Computed values

## zinc selenate (ZnSeO4) [I41/a]
LDA results
calculated smallest direct gap: 2.364 eV

## Ti3Ta2NbC6 [P-3m1]
HSE06 results
remark: doubtful: it includes the strain energy of another functional's geometry
formation energy: -0.92 eV per atom

## TiPtAu [I4mm]
HSE06 results
remark: doubtful: it includes the strain energy of another functional's geometry
formation energy: -0.82 eV per atom

## ordered SnSe0.75Te0.25 [R-3m]
PBEsol results
remark: without LO-TO splitting
highest zone-center phonon: 152 cm⁻¹

## Cu3SbS4 [P-43m], +2.4% uniaxial strain along [111]
r2SCAN+rVV10 results
density of states within about 0.2 eV of the Fermi level: 0.243 states/eV per atom

## AuSn [Pnma]
HSE06 results
calculated band gap: 0.00 eV
measured: AuSn (B8_1, P63/mmc): band gap = 0 eV (a metal, no gap)

## CaRu2S6 [P-31m]
PBEsol+DMFT results
largest lasting moment of a d shell in the paramagnet: 0.042 μB
largest instantaneous moment of a d shell: 1.335 μB

## TiPdTe4 [P-3m1]
r2SCAN results
phonon-limited resistivity at 300 K: 83.3 μΩ cm

## 21R-silicon carbide [R3m], under uniaxial strain of +1.2% in the [1-100] direction
r2SCAN results
lattice constant a: 3.105 Å
lattice constant c: 52.82 Å
density: 3.194 g/cm³
mean distance to the nearest neighbour: 1.889 Å
shortest distance from Si to its first shell of neighbours: 1.888 Å
longest distance from Si to its first shell of neighbours: 1.900 Å
measured: unstrained SiC (21R, R3m): a = 3.08, c = 52.89 Å; unstrained SiC (phase not stated): density = 3200 kg/m³ (filament)

## Cs2AgAuTe2 [P-6m2]
HSE06 results
bulk modulus: 26 GPa

## Cd2SnO4 [C2/m]
LDA results
volume: 13.0 Å³ per atom
measured: Cd2SnO4 (Pbam): volume = 12.51 Å³/atom (diffraction)

## W3Mo6MnCr2 [Imm2]
HSE06 results
calculated band gap: 0.00 eV